Calculated properties

| compound | symmetry | theory | remark | calculated energy gap [eV] | experiment |
|---|---|---|---|---|---|
| Er5Si3 | P63/mcm | r2SCAN+rVV10 | 4f levels left out | 0.0 | - |
| Ba3Ta6Si4O26 | P-62m | HSE06 | - | 4.7 | - |
| thorium oxytelluride | P4/nmm | r2SCAN+rVV10 | - | 0.6 | optical gap 1.45 eV (at an unstated temperature, by optical absorption, on a single crystal) |
| IrSiSe | P2₁/c | r2SCAN+rVV10 | - | 1.2 | - |